Computed values

compound	symmetry	theory	result	expt.
tetragonal strontium zinc tungstate	I4/m, tetragonal	r²SCANh	calculated Eg^dir 4.56 eV; crystallographic density Dx 6.97 g cm⁻³; ΔE vs. competing phases -13 meV per atom	-
rhombohedral Na₂Sr(SO₄)₂	R-3m, rhombohedral	HSE	calculated Eg^dir 7.40 eV	-
rhombohedral sodium niobium oxide	R3c, rhombohedral	HSE	calculated Eg^dir 4.29 eV	NaNbO3 (Pbcm): smallest direct gap 4.45 eV (295 K, spectroscopic ellipsometry)
monoclinic LiAlSeBr₂	Cc, monoclinic	HSE	calculated Eg^dir 4.60 eV	-
cubic K₃BF₆	Fm-3m, cubic	HSE	calculated Eg^dir 8.97 eV	-
CaB2C6	Amm2	r²SCAN	calculated Eg^dir 0.71 eV	-
RbMn4AsSe3	Amm2	HSE	calculated Eg^dir 2.31 eV	-
monoclinic La₂LuScO₆	P2₁/c, monoclinic	HSE	calculated Eg^dir 6.14 eV; crystallographic density Dx 7.06 g cm⁻³; ΔE vs. competing phases 9 meV per atom	-